Simulation summary

Q: What does LDA give for a (100)-oriented Ni2CuIn surface in I-4m2 (d_slab = 3.7 Å)?
A: The computed bandgap energy is 0.00 eV.

Q: What does HISS+SOC give for ordered Al0.625In0.25Ga0.125Sb0.5As0.5 in P1?
A: The computed bandgap energy is 0.78 eV.

Task: estimate the SOGGA11 result for strontium gallate (SrGa2O4) in Fd-3m.
Answer: computed bandgap energy 2.79 eV
Measurements on SrGa2O4 (phase not stated) find an optical gap of 4.7 eV (optical absorption).

Task: estimate the optB88-vdW result for ordered Hf0.5Zr0.5Se5 in Amm2.
Answer: computed bandgap energy 0.00 eV

Task: estimate the HSE result for a (110) film of Sc2PtPd (about 9 Å thick, with Ru for the outermost Pd).
Answer: computed bandgap energy 0.00 eV

Task: estimate the HSE12s result for the (110) surface of Pd4AgO8 in C2/m (10.4 Å film).
Answer: computed bandgap energy 0.00 eV

Task: estimate the GGA-PBEsol result for a (010)-oriented double perovskite Ca2FeReO6 surface (d_slab = 11.1 Å) (remark: doubtful: the gap is so narrow that the bands may be crossed or inverted).
Answer: computed bandgap energy 0.09 eV
Experiment gives bulk Ca2FeReO6 (monoclinic double perovskite, P21/c) a band gap of 0.05 eV (approximate, below 150 K, photoelectron spectroscopy).

Q: What does HSE give for the (001) surface of RbAuBr4 in P21/c (8.7 Å film)?
A: The computed bandgap energy is 2.60 eV.

Q: What does HSE give for MgYPt2 in Fm-3m?
A: The computed bandgap energy is 0.00 eV.

Task: estimate the r²SCANh result for CsCd2BO3Cl2 in R32.
Answer: computed bandgap energy 3.91 eV

Task: estimate the r²SCAN result for a (010)-oriented ordered Mg0.2Cd0.2Zn0.6Te surface in Cm (d_slab = 6.6 Å).
Answer: computed bandgap energy 2.08 eV

Task: estimate the r²SCAN result for a (10-10)-oriented Ta4W5 surface in P-3m1 (d_slab = 3.9 Å).
Answer: computed bandgap energy 0.00 eV

Q: What does HSE give for the (100) surface of BaIrNiSi2 in I-4m2 (4.0 Å film)?
A: The computed bandgap energy is 0.00 eV.

Q: What does HSE give for LaRhGa4Si2 in P4/mmm?
A: The computed bandgap energy is 0.00 eV.

Task: estimate the r²SCAN result for RhAl2 in P-62m.
Answer: computed bandgap energy 0.00 eV

Task: estimate the BEEF-vdW result for a (10-10)-oriented LaCuGa surface in P-62m (d_slab = 18.2 Å).
Answer: computed bandgap energy 0.00 eV

Q: What does r²SCAN give for a (001)-oriented CoCu8 surface in I4/mmm (d_slab = 5.3 Å)?
A: The computed bandgap energy is 0.00 eV.

Task: estimate the GGA-PBEsol result for Al4N2PSb in Cm.
Answer: computed bandgap energy 0.00 eV

Q: What does HSE give for the (100) surface of B2NP in P-4m2 (4.3 Å film)?
A: The computed bandgap energy is 0.00 eV.

Q: What does HSE give for Zn2CdHg4STe6 in Cm?
A: The computed bandgap energy is 0.62 eV.

Q: What does HSE12s give for a (100)-oriented HoSF surface in P4/nmm (d_slab = 3.7 Å)?
A: The computed bandgap energy is 4.37 eV.

Q: What does GGA-PBEsol give for ordered In0.5Al0.5SbAs2 in I-4?
A: The computed bandgap energy is 0.00 eV.

Q: What does HISS give for the (11-20) surface of CaVGe3 in P63/mmc (6.1 Å film)?
A: The computed bandgap energy is 0.00 eV.

Q: What does HSE give for a (100)-oriented SrNi2P2 surface in I4/mmm (d_slab = 3.9 Å)?
A: The computed bandgap energy is 0.49 eV.
In the lab, bulk SrNi2P2 (phase not stated) shows a band gap of 0 eV (a metal, no gap).

Q: What does HSE give for a (010)-oriented CuGeNO surface in Pmc21 (d_slab = 20.2 Å)?
A: The computed bandgap energy is 2.08 eV.

Task: estimate the HSE result for a (10-10)-oriented BaTiV2O8 surface in P-3m1 (d_slab = 4.8 Å).
Answer: computed bandgap energy 1.11 eV

Task: estimate the HSEsol+SOC result for a (110)-oriented HfZrBi surface in I4mm (d_slab = 10.6 Å).
Answer: computed bandgap energy 0.00 eV

Task: estimate the r²SCAN+SOC result for Sc6GeTe4S in C2/m.
Answer: computed bandgap energy 0.00 eV

Task: estimate the HSE result for a (100)-oriented CeRuSi3 surface in I4mm (d_slab = 4.1 Å).
Answer: computed bandgap energy 0.00 eV
Experiment gives bulk CeRuSi3 (I4mm) a band gap of 0 eV (a metal, no gap).

Q: What does HSE give for a (110)-oriented B2 GdAl surface (d_slab = 7.6 Å)?
A: The computed bandgap energy is 0.00 eV.

Task: estimate the HSE result for ordered BaInAs0.75P0.25 in Pm.
Answer: computed bandgap energy 0.00 eV

Q: What does HISS give for SrVAlS4 in P4/nbm?
A: The computed bandgap energy is 3.16 eV.